alpha-germanium monosulfide, atomically thin sheet, 4L / HSE06@PBE / calculated minimum vertical band gap 1.939 eV; vs experimental value: bulk GeS (Pnma): smallest direct gap 1.59 eV (single crystal, 295 K, photoreflectance)
Ga2SeS in P3m1, atomically thin sheet, 3L / LDA / calculated minimum vertical band gap 1.589 eV
SnPtS2Se2 in C2/m, atomically thin sheet, 1L / rev-vdW-DF2 / calculated minimum vertical band gap 1.218 eV
BiSbTe3 in R3m, sheet, 2 layers / r2SCAN+rVV10 / calculated minimum vertical band gap 0.606 eV